Calculated properties

formula	space group	system	theory	calculated band gap [eV]	experimental value
Al3Ga2N5	I4/mmm, tetragonal	-	DFT-LDA	1.84	Al0.6Ga0.4N (alloy, wurtzite, P63mc): band gap 4.72 eV (film, 295 K, optical transmission)
AuCa2Ga3	Cm, monoclinic	-0.8% [001] uniaxial strain	HSE06 hybrid DFT	0.00	-
Mo5W	C2/m, monoclinic	-	HISS	0.00	-
Ba2F2MgTe2	P-4m2, tetragonal	-	DFT-LDA	2.26	-
Cl6HgPdTl2	C2/m, monoclinic	-	DFT-LDA	1.34	-
Cd2In2O5	R3m, rhombohedral	in the Zn2In2O5 lattice	r2SCAN meta-GGA	0.89	-
HgMg2Se5Zn2	R3m, rhombohedral	-	HSEsol	1.37	-
C2CaLa4Sn2Sr	I4/mmm, tetragonal	-	HSE06 hybrid DFT	0.00	-
CsNbRb2Se3Te	Cm, monoclinic	-	HSE06 hybrid DFT	2.63	-
HgZn3O4	P-4m2	-	r2SCAN0	1.93	-
Al7MgY2	P-4m2, tetragonal	-	DFT-LDA	0.00	-
Al2B3N5	Imm2, orthorhombic	-	HSE06 hybrid DFT	4.48	-
CGaTaTi	P-3m1, trigonal	(0001) plane strained biaxially by -1.5%	HISS	0.00	-
HfGe3S2Se6	Pm	-	rVV10	0.00	-
BCl	P42/nmc	at 1 GPa	DFT-LDA	2.17	-
MnO	R3m, rhombohedral	-	PBEsol+DMFT	1.99	MnO (Fm-3m): band gap 4.1 eV (powder, O K-edge x-ray emission and absorption)